At the r²SCAN level, the Mo-Ru-Ni compound Mo5Ru3Ni2 (space group Cm) shows an average volume per atom of 14.0 Å³/atom. At the HSE level, the Ba-Fe-Cu-Ga compound Ba2FeCu3Ga10 (space group Cm) shows an average volume per atom of 18.8 Å³/atom. As measured, unstrained TaVO5 (Pnma) has a volume of 16.19 Å³/atom (diffraction). At the GGA-PBEsol level, the tantalum vanadium oxide TaVO5 (space group Pmc21) (+1.5% biaxial strain in the (001) plane) shows an average volume per atom of 15.8 Å³/atom. At the MACE-MPA-0 (machine-learned potential) level, Cs3OsS4 (space group I4/mmm) (remark: doubtful: it relaxed to a cell whose proportions differ from the given one's by over 8%) shows a heat of formation of -0.55 eV atom⁻¹. At the r²SCAN+rVV10 level, C12H20CoN2O12 (space group C2/m) (at 2 GPa) shows a maximum local spin moment of 2.667 μ_B. According to r²SCAN, the yttrium manganese zinc nitride Y3Mn3Zn2N2 (space group R-3m) has an average volume per atom of 17.0 Å³/atom. At the GGA-PBEsol level, the Nb-Mo compound NbMo3 (space group Immm) shows an electronic DOS in a window of about ±0.2 eV centered on the Fermi energy of 0.497 states/eV per atom, an isotropic shear modulus μ (Hill approximation) of 112.7 GPa, an aggregate Young's modulus Y (VRH) of 294.8 GPa, a VRH Poisson's ratio of 0.308, a longitudinal sound speed in the polycrystalline material of 6.371 km s⁻¹ and a polycrystalline transverse sound velocity of 3.357 km s⁻¹. According to r²SCAN, the chromium germanide Cr3Ge (space group Fm-3m) (-1% biaxial strain in the (111) plane) has an average volume per atom of 13.0 Å³/atom. At the GGA-PBEsol level, TaSi3C4 (space group Amm2) (remark: without LO-TO splitting) shows a maximum zone-center phonon frequency (no LO-TO splitting) of 812 cm^-1. At the r²SCAN level, the ruthenium tantalum vanadium oxide Ru2TaVO8 (space group Imm2) (+1.2% biaxial strain in the (010) plane) shows an a-axis lattice constant of 6.687 Å, a b lattice parameter of 6.621 Å, a length of lattice vector c of 5.816 Å, a ρ_calc of 7.249 g/cm3, a mean nearest-neighbour (NN) spacing of 1.932 Å and a distance from vanadium to the closest atom in its first coordination shell of 1.837 Å. At the r²SCAN level, Ti2Mo2Ru (space group I4/mmm) (+2.4% uniaxial strain along [100], other dimensions held) shows a mean nearest-neighbour (NN) spacing of 2.683 Å, a distance from ruthenium to the closest atom in its first coordination shell of 2.693 Å and a d_max from Ru to its first coordination shell of 2.693 Å. At the MACE-MPA-0 (machine-learned potential) level, BaLaNO (space group Pca21) (remark: doubtful: it relaxed to a cell whose proportions differ from the given one's by over 8%) shows a bulk elastic modulus of 65 GPa. According to r²SCAN, LaFeC2 (space group Cc) has a ρ_calc of 6.526 g/cm3, a mean nearest-neighbour (NN) spacing of 1.873 Å, an a-axis lattice constant of 5.518 Å, a b lattice parameter of 5.503 Å, a length of lattice vector c of 7.512 Å and a β (conventional cell) of 102.5 degrees. At the HSE level, CoCu2AuIn2 (space group P-4m2) shows an average volume per atom of 16.4 Å³/atom. Experiment gives KTa0.5Nb0.5O3 (alloy) a refractive index of 2.275 (film, at 488 nm). At the GGA-PBEsol level, the potassium tantalum niobium oxide K2TaNbO6 (space group Cm) (+2% uniaxial strain along [001]) shows a lowest ω_opt(Γ) (< 0 if imaginary) of 82.87 cm^-1, an average high-frequency dielectric constant of 5.372 and an orientationally averaged refractive index in the long-wavelength limit of 2.318. At the r²SCAN level, Ag3Cd2PO6 (space group C2/m) shows a calculated E_g^dir of 0.676 eV.